DFT results

Compound; Space group; System; Theory; Remark; Result; measured
CuO2F; C2221; -; r2SCAN+D3(BJ); -; V/N 10.2 A^3/atom; -
rhombohedral AlB4NP4; R3m; under 20 GPa pressure; r2SCAN; doubtful: the k-mesh, or the interpolation on it, may be too coarse; "lattice parameter along the a axis 3.003 Å; cell length c 40.47 Å"; -
FePt; Pmma; -; HSE06; -; "DOS within ~0.4 eV of E_F 0.432 states/eV per atom; maximum spin magnetic moment on a single atom 3.603 Bohr magnetons"; FePt (P4/mmm): ordered moment 2.8 μB (for Fe)
hexagonal AlAuB4; P6/mmm; under 6 GPa pressure; CHGNet 0.3.0 (machine-learned potential); -; V/N 9.5 A^3/atom; -
Hf3TiS2Se6; P3m1; -; r2SCAN+D3(BJ); -; "lattice parameter along the a axis 3.670 Å; cell length c 24.27 Å; ρ 6.577 g/cc; average distance from each atom to its closest neighbor 2.593 Å"; -
hexagonal Cu3Ta; P-6m2; -; r2SCAN; -; B_0 154 GPa; -
monoclinic CoCu7; P2/m; -; BEEF-vdW; doubtful: it includes the strain energy of another functional's geometry; formation energy 0.10 eV per atom; -
L12 Cu3Pd; Pm-3m; -; HSE06; -; "DOS within ~0.2 eV of E_F 0.264 states/eV per atom; avg. Fermi velocity v_F 10.01 10⁵ m/s"; -
tetragonal AlKSe2; I-42d; -; HSE06; -; "lattice parameter along the a axis 7.191 Å; cell length c 8.993 Å; ρ 3.200 g/cc; average distance from each atom to its closest neighbor 2.612 Å; shortest K–neighbor distance in the first coordination shell 3.266 Å; maximum first-shell K–neighbour separation r_max 3.266 Å"; -
tetragonal Ni3Ta2; P4/nmm; -; PBEsol; without LO-TO splitting; highest Γ-point phonon frequency 250 1/cm; -
tetragonal CuF5Fr2; P4/mmm; -; HSE06; -; maximum spin magnetic moment on a single atom 1.230 Bohr magnetons; -
orthorhombic Ca2MnO3; Immm; under uniaxial strain of +1.2% in the [010] direction; OFR2; -; magnetic moment per atom 0.00 Bohr magnetons per atom; -
monoclinic FeP4Ru; P2/m; -; HSE06; -; computed VBM–CBM gap 1.12 eV; -
K2PbBr6; I4/m; -; PBEsol; -; "shear modulus (VRH average) 4.51 GPa; isotropic Young's modulus in the Voigt–Reuss–Hill (VRH) scheme 12.18 GPa; stiffness matrix element C11 18.74 GPa; stiffness matrix element C12 8.78 GPa; stiffness matrix element C13 11.56 GPa"; -
tetragonal Fe5Mn3; I4/mmm; -; MACE-MPA-0 (machine-learned potential); -; "stiffness matrix element C44 144.2 GPa; VRH Poisson's ratio 0.190; longitudinal sound speed in the polycrystalline material 5.148 km/s; speed of sound (shear waves, polycrystal) 3.186 km/s; Debye characteristic temperature from elastic data 468.0 K"; -
orthorhombic CH4N2Te; Pnma; -; HSE06+D3; doubtful; hole conductivity effective mass (directional harmonic mean) 2.461 m_e; -
rhombohedral CuNi2Sn3; R-3c; -; PBEsol; -; "stiffness matrix element C33 180.9 GPa; stiffness matrix element C44 78.80 GPa; VRH Poisson's ratio 0.318; longitudinal sound speed in the polycrystalline material 4.598 km/s; speed of sound (shear waves, polycrystal) 2.374 km/s; Debye characteristic temperature from elastic data 306.7 K"; -
rhombohedral ordered Rb1.5KLi0.5As; R-3m; in the Rb3K2LiSb2 lattice; TASK; -; electron band mass 0.28 m_e; -
monoclinic Hf2S4Se2Ti; Cm; (001)-plane biaxial strain: +1%; rev-vdW-DF2; -; computed VBM–CBM gap 0.23 eV; -
InGa7Te3Se5; P3m1; +3% biaxial strain in the (0001) plane; LDA; -; computed VBM–CBM gap 0.00 eV; -
YGeNO2; I212121; on the lattice of YTiNO2; PBEsol; -; hole conductivity effective mass (directional harmonic mean) 1.528 m_e; -
orthorhombic AgNiY; Pmma; -; MACE-MPA-0 (machine-learned potential); -; V/N 20.7 A^3/atom; -
trigonal HfNbPtS6; P3m1; -; r2SCAN+D3(BJ); -; "ρ 6.035 g/cc; average distance from each atom to its closest neighbor 2.464 Å; lattice parameter along the a axis 3.513 Å; cell length c 16.96 Å; mean Nb-site bond distance (CN = 6) 2.501 Å"; -
Mg2ZnBN3; P63/mmc; -2.25% biaxial strain in the (0001) plane; HSE06; -; computed VBM–CBM gap 2.19 eV; -